Calculated properties

Calculations on O15 Pb5 Sn2 Zr3 in R3m with MACE-MPA-0 (machine-learned potential) yield a bulk modulus K of 112 GPa.
As measured, MgSe (Fm-3m) has a bulk modulus of 62.8 GPa (powder, energy-dispersive X-ray diffraction under pressure). Calculations on zinc blende magnesium selenide with PET-OMat-S (machine-learned potential) yield a bulk modulus K of 45 GPa.